With HSE06, we obtain for orthorhombic ordered InP0.25As0.5Sb0.25 (space group Pmm2) a calculated band gap E_g of 0.4 eV.
Calculations on rock-salt PbTe (space group Fm-3m) with LDA yield a calculated direct gap E_g,dir of 0.707 eV. As measured, PbTe (Fm-3m) has a smallest direct gap of 0.32 eV (rocksalt, 300 K, direct).
With PBEsol, we obtain for the point defect Mo_W in tetragonal WO3 (space group P4/nmm) (doped at 1 in 8, biaxially strained by -1% in the (001) plane) an energy of substitution of 0.8 eV.
With PBEsol, we obtain for a (0 0 1)-oriented orthorhombic Hf2TiN3 surface (space group Immm) (4.7 Å slab) a near-Fermi-level density of states (DOS, window half-width ≈ 0.2 eV) of 0.735 states/eV per atom.
Calculations on a (10-10)-oriented NiAs-type PtSb surface (3.7 Å slab) with PBE yield a work function φ of 5.0 eV.
With HSE06@PBE, we obtain for a (1 0 0)-oriented surface of stishovite (SiO2) (space group P42/mnm) (12.6 Å slab) a calculated band gap E_g of 6.7 eV. Measurements on bulk SiO2 (P42/mnm) find an optical gap of 8.75 eV (single crystal, 290 K, optical absorption threshold).
Calculations on LiAgTaNbTe6 (space group Cm) with PET-OMat-S (machine-learned potential) yield a volume per atom of 26 Å³ per atom.
Calculations on tetragonal ordered Zn0.25Cd0.75Se (space group I-42m) with PBE+D3(BJ) yield a volume per atom of 23 Å³ per atom.